{"formula": "4H-SiC", "sg": "P63mc", "case": "+0.75% biaxial strain in the (0001) plane", "xc": "MEAM (force field)", "E_strained − E_unstrained [meV atom⁻¹]": 2.297, "average in-plane stress (σxx + σyy)/2 (tensile > 0) [GPa]": 4.701}
{"formula": "Mn2AsBr", "sg": "P3m1", "xc": "optB88-vdW", "electronic density of states at the Fermi level N(EF) [states/eV per atom]": 0.349, "Fermi velocity averaged over the Fermi surface [10⁵ m/s]": 1.276, "largest on-site spin moment [Bohr magnetons]": 3.666}
{"formula": "monoclinic ordered Hf0.25Ti0.75O2", "sg": "No. 12", "case": "+1% biaxial strain in the (100) plane", "xc": "GFN1-xTB (tight binding)", "remark": "doubtful", "CBM effective mass [m₀]": 1.31}
{"formula": "ScMnNi2P2", "sg": "Pmn21", "case": "+3% biaxial strain in the (001) plane", "xc": "PBEsol", "density of states within about 0.4 eV of the Fermi energy [states/eV per atom]": 0.540, "spin polarization P close to the Fermi level [%]": 6.56, "largest on-site spin moment [Bohr magnetons]": 3.297, "E_strained − E_unstrained [meV atom⁻¹]": 15.29, "average in-plane stress (σxx + σyy)/2 (tensile > 0) [GPa]": 6.453}
{"formula": "trigonal ordered In0.75Ga0.25N", "sg": "No. 156", "case": "-0.8% uniaxial strain along [0001]", "xc": "GFN1-xTB (tight binding)", "E_strained − E_unstrained [meV atom⁻¹]": 0.378, "uniaxial tensile stress (negative in compression) [GPa]": -0.941}
{"formula": "trigonal CuGe2TiO5", "sg": "No. 156", "xc": "PBE", "remark": "doubtful", "density of states within about 0.2 eV of the Fermi energy [states/eV per atom]": 0.209}
{"formula": "trigonal MgZn5O6", "sg": "No. 156", "case": "-0.8% biaxial strain in the (10-10) plane", "xc": "PBE", "calculated minimum direct band gap [eV]": 0.965}
{"formula": "orthorhombic FePtCoNi", "sg": "No. 47", "xc": "SevenNet-0 (machine-learned potential)", "ΔHf [eV per atom]": -0.06}
{"formula": "1T-hafnium(IV) selenide", "xc": "PBE+D3(BJ)", "lowest zone-center optical phonon frequency (negative if imaginary) [cm-1]": 100.1}
{"formula": "orthorhombic CoNiGeSi", "sg": "No. 31", "xc": "r²SCAN", "density of states within about 0.2 eV of the Fermi energy [states/eV per atom]": 0.315}
{"formula": "orthorhombic Pb2MgSSe2", "sg": "No. 71", "case": "+2% biaxial strain in the (010) plane", "xc": "PBEsol", "longest center-to-vertex distance in the Se coordination polyhedron [angstrom]": 3.206, "lattice strain Δd/d0 of the (010) planes [%]": -0.516}
{"formula": "rhombohedral TiRuO3", "sg": "No. 161", "xc": "r²SCAN", "lattice constant a [angstrom]": 4.880, "cell length c [angstrom]": 14.94, "ρ [g/cm3]": 6.367, "mean nearest-neighbour distance [angstrom]": 1.962, "shortest Ti–X distance (X in the first shell) [angstrom]": 1.939, "longest center-to-vertex distance in the Ti coordination polyhedron [angstrom]": 2.109}
{"formula": "cubic LaIn3", "sg": "No. 221", "xc": "LDA", "density of states within about 0.2 eV of the Fermi energy [states/eV per atom]": 0.518}
{"formula": "orthorhombic ThAu", "sg": "No. 63", "xc": "PBEsol", "ΔHf [eV per atom]": -0.61}
{"formula": "cubic W4GeC3", "sg": "No. 215", "xc": "PBE", "remark": "doubtful: it includes the strain energy of another functional's geometry", "ΔHf [eV per atom]": 0.49}
{"formula": "low cristobalite (silicon(IV) oxide)", "case": "-2% uniaxial strain along [110]", "xc": "PBE", "E_strained − E_unstrained [meV atom⁻¹]": 1.446, "uniaxial tensile stress (negative in compression) [GPa]": -1.111}
{"formula": "eta-AuSn4", "sg": "No. 68", "case": "+1% biaxial strain in the (001) plane, other dimensions held", "xc": "LDA+SOC", "density of states within about 0.2 eV of the Fermi energy [states/eV per atom]": 0.469}
{"formula": "trigonal LiCrS2", "sg": "No. 164", "xc": "PBEsol", "remark": "not the ground state", "average volume per atom [Å³/atom]": 15.2, "observed": "volume 15.57 Å³/atom (diffraction)"}
{"formula": "orthorhombic Ta3CN2", "sg": "No. 44", "case": "+1.12% shear strain between [001] and [100]", "xc": "PBEsol", "mean nearest-neighbour distance [angstrom]": 2.085, "shortest Ta–X distance (X in the first shell) [angstrom]": 2.036, "longest center-to-vertex distance in the Ta coordination polyhedron [angstrom]": 2.191}
{"formula": "InGaAsSb", "sg": "P3m1", "xc": "LDA", "average volume per atom [Å³/atom]": 27.6}
{"formula": "tetragonal PaCl4 (protactinium(IV) chloride)", "sg": "No. 141", "xc": "PBEsol", "lowest zone-center optical phonon frequency (negative if imaginary) [cm-1]": 25.90}
{"formula": "tetragonal MgGeO3 (magnesium metagermanate)", "sg": "No. 99", "xc": "GW (G0W0@PBEsol)", "calculated minimum direct band gap [eV]": 4.377, "observed": "MgGeO3 (Pbca): optical gap 5.68 eV (polycrystal, 295 K, diffuse reflectance)"}
{"formula": "B20 manganese monogermanide", "xc": "PBE", "remark": "doubtful", "density of states within about 0.2 eV of the Fermi energy [states/eV per atom]": 0.459, "spin polarization P close to the Fermi level [%]": -26.59}
{"formula": "trigonal VSnS4", "sg": "No. 164", "case": "-1% uniaxial strain along [1-100]", "xc": "PBE+D3(BJ)", "net spin moment [μ_B/atom]": 0.17}